CrF4 (C2/c): calculated and measured properties

### Volume
| source | value | notes |
|---|---|---|
| r2SCAN+U+rVV10 | 11.68 Å³/atom | calculated |
| r2SCAN+U | 12.52 Å³/atom | calculated |
| expt. | 12.42 Å³/atom | diffraction |